Computed values

Calculations on stannite SnCdCu$_2$Te$_4$ (uniaxially strained by +3% along [110], zero transverse strain) with DFT-r2SCAN yield an energy relative to the unstrained structure of 6.401 meV per atom and a uniaxial stress σ (positive in tension) of 2.016 GPa.
With MGGAC, we obtain for LaScSe$_3$ (P2$_1$/m, No. 11) a hole effective mass m$_h$* harmonically averaged over directions of 0.462 m_0.
With GW (G0W0@PBEsol), we obtain for IrMgIn3 (Pm-3m) a density of states within about 0.2 eV of the Fermi energy of 0.382 states/eV per atom.
Calculations on FeVO$_4$ (iron orthovanadate) (Cmmm, No. 65) with DFT-PBEsol (remark: doubtful) yield a density of states within about 0.2 eV of the Fermi energy of 0.700 states/eV per atom, a DOS spin polarization near E$_F$ of -67.19 % and a maximum site-projected spin moment of 1.409 μB. When FeVO4 (P-1) is measured, the ordered moment is 4.51 μB (for Fe, the largest of three sites, along the ellipse's major axis, at 2 K, by neutron diffraction).